Calculated properties

formula & symmetry & system & theory & result & experiment \\
\hline
La$_{4}$Ge$_{3}$ & I$\bar{4}$3d, #220 & - & Boltzmann equation in the hybrid HSE06 & mean width of the phonons, as a share of their frequency, in HSE06 at 300 K 1.3 % & - \\
Ba2Al & C2/m & - & r²SCAN+rVV10 & energy of formation -0.14 eV/atom & - \\
KLiZnO2 & C2/m & - & r²SCAN+rVV10 & lattice thermal conductivity in its best direction at 300 K by the Boltzmann equation in r2SCAN 6.66 W/(m K); share of the lattice thermal conductivity in r2SCAN with dispersion forces at 300 K that is left in grains of 50 nm 68.9 % & - \\
In$_{2}$Ga$_{4}$O$_{9}$ & P$\bar{3}$c1, #165 & - & HSE06 hybrid DFT & calculated band gap 3.71 eV & - \\
LaCu$_{3}$Cr$_{4}$O$_{12}$ & Im$\bar{3}$, #204 & - & r²SCANh & calculated least direct gap 1.51 eV; calculated band gap with spin-orbit coupling 1.36 eV; density 6.24 g/cm³; energy above competing phases 8 meV/atom & - \\
Zr2TiN3 & Immm & - & linear response in PBEsol & electron-phonon coupling λ 0.81 & - \\
AgAsO$_{3}$ & R$\bar{3}$, #148 & - & TASK & calculated excess of the least direct gap over the band gap in TASK 0.00 eV & - \\
AgZnGaTe$_{3}$ & I$\bar{4}$2d, #122 & - & TASK & calculated excess of the least direct gap over the band gap in TASK 0.00 eV & - \\
Li$_{2}$FeF$_{6}$ & P4$_{2}$/mnm, #136 & - & r2SCAN meta-GGA & density 3.25 g/cm³; energy above competing phases -1 meV/atom; cohesive energy 4.13 eV/atom & - \\
double perovskite Sr$_{2}$InTaO$_{6}$ & - & - & HSE06 hybrid DFT & volume 13.4 Å³/atom & volume = 13.35 Å³/atom (diffraction) \\
Ba2Mg(BO3)2 & R-3m & - & r2SCAN meta-GGA & electronic permittivity 3.27; lowest optical vibration at Γ 59 cm⁻¹; highest vibration at Γ, with the longitudinal shift 1333 cm⁻¹ & - \\
tetragonal NaTaO$_{3}$(101) & P4/mbm, #127 & - & r2SCAN meta-GGA & surface energy 1.16 J/m2 & - \\
Zn3CrO6 & P-1 & - & AMSET (on r²SCAN's bands) & mobility of electrons in the photodiode 2.4 cm²/(V s); mobility of holes in the photodiode 2.8 cm²/(V s) & - \\
Hg$_{3}$MoO$_{6}$ & P$\bar{1}$, #2 & wavelength: 250, thickness: 2000, diameter: 50, bias: 3, gap: HSE06, bands: semilocal & HSE06, with r²SCAN's spin-orbit correction & calculated band gap in the photodiode 2.43 eV & - \\
Sr$_{2}$GeS$_{4}$ & P2$_{1}$, #4 & - & r2SCAN meta-GGA & calculated band gap 3.02 eV & - \\
Bi2In4S9 & P-3c1 & - & r²SCAN's bands fitted to HSE06's (with spin-orbit coupling) & band gap of the bands used, in HSE06 with spin-orbit coupling 1.68 eV & - \\
double perovskite Sr$_{2}$InOsO$_{6}$ & - & - & r²SCAN, quasi-harmonic to first order & mean linear thermal expansion at 300 K by r2SCAN 7.7 10⁻⁶/K; mean linear thermal expansion from 300 to 1000 K by r2SCAN 9.0 10⁻⁶/K; mean Grüneisen parameter at 300 K by r2SCAN 1.45; thermal pressure coefficient at 300 K by r2SCAN 3.71 MPa/K & - \\
Ti$_{4}$Ta$_{3}$Ni & Im$\bar{3}$m, #229 & - & r2SCAN meta-GGA & calculated band gap 0.00 eV & - \\
Ga2SiSe & I-42d & temperature: 300, grain: 20 & Boltzmann equation in PET-MAD, on a structure that the potential relaxed and DFT didn't & share of the lattice thermal conductivity that is tunnelling between modes at 300 K by the Boltzmann equation in a learned potential 1.30 %; share of the heat-carrying phonons' scattering that is by four-phonon collisions at 300 K by the Boltzmann equation in a learned potential 9.6 %; free path beyond which half of the heat is carried at 300 K by the Boltzmann equation in a learned potential 106.8 nm; lattice thermal conductivity along a at 300 K by the Boltzmann equation in a learned potential 10.72 W/(m K); lattice thermal conductivity along b at 300 K by the Boltzmann equation in a learned potential 10.72 W/(m K); lattice thermal conductivity along c at 300 K by the Boltzmann equation in a learned potential 9.55 W/(m K) & - \\
Tb$_{3}$Ni$_{2}$Ga$_{9}$ & Immm, #71 & - & r2SCAN meta-GGA & density 8.35 g/cm³; energy above competing phases 27 meV/atom; states at Fermi level 0.31 per eV per atom & - \\
Co3Pd4 & C2/m & - & r2SCAN meta-GGA & net moment 1.07 μB/atom & - \\
Ba(O$_{2}$)$_{2}$(021) & C2/c, #15 & - & r²SCAN+rVV10 & surface energy 0.44 J/m2 & - \\
pyrochlore La2Hf2O7 & Fd-3m & - & r2SCAN meta-GGA & density 7.93 g/cm³; energy above competing phases -70 meV/atom; cohesive energy 7.53 eV/atom & density = 7.84 g/cm³ (pyrochlore) \\
zircon-type NdVO$_{4}$ & - & temperature: 300 & Boltzmann equation in the hybrid HSE06 & mean lattice thermal conductivity at 300 K by the Boltzmann equation in HSE06 8.58 W/(m K); lattice thermal conductivity in its worst direction at 300 K by the Boltzmann equation in HSE06 7.80 W/(m K); ratio of the best direction's lattice thermal conductivity to the worst's at 300 K by the Boltzmann equation in HSE06 1.30; mean width of the phonons, as a share of their frequency, at 300 K by the Boltzmann equation in HSE06 1.80 %; share of the lattice thermal conductivity that is tunnelling between modes at 300 K by the Boltzmann equation in HSE06 4.00 % & - \\
HfNb$_{5}$C$_{5}$ & C2/m, #12 & - & r2SCAN meta-GGA & volume 12.3 Å³/atom & - \\
SrRhO3 & Pnma & - & r2SCAN meta-GGA & width of the clear window above the lowest plasmon 0.00 eV; width of the hyperbolic range of photon energy 0.00 eV; chroma C* 9; lightness L* 71; redness a* 1; yellowness b* 9 & - \\
InTi$_{4}$N$_{3}$ & P6$_{3}$/mmc, #194 & - & Meep, on r²SCAN & wire-grid extinction ratio at 365 nm 17.6 dB; wire-grid transmittance at 365 nm 63 % & - \\
PtSi$_{3}$P$_{2}$ & P1, #1 & - & r2SCAN meta-GGA & net moment 0.00 μB/atom & - \\
PtGe$_{2}$ & Pnnm, #58 & - & r²SCAN, from the Fermi surface & mean plasma frequency 4.28 eV & - \\
LaPd$_{5}$ & Cmmm, #65 & - & r2SCAN meta-GGA & volume 17.4 Å³/atom & LaPd5 (P6/mmm): volume = 17.97 Å³/atom (diffraction) \\
Mg2TeSe & R3m & (01-18) surface & r2SCAN meta-GGA & surface energy 0.42 J/m2 & - \\
Y$_{2}$O$_{2}$(O$_{2}$) & C2/m, #12 & - & r²SCAN+rVV10 & density 5.24 g/cm³; energy above competing phases -15 meV/atom; cohesive energy 6.62 eV/atom & - \\